Calculated properties

Formula & Space group & Method & Largest atomic moment [μB] & Magnetisation [T] & Size of the spin polarisation at Fermi level [%] & Lead of parallel spins over the best other order [meV per magnetic atom] & experiment \\
\hline
tetragonal Pd$_2$USi$_2$ & I4/mmm & DFT-PBE & 1.97 & 0.00 & 0.0 & -31 & ordered moment 1.96 μB (powder, for U, 4.2 K, neutron diffraction) \\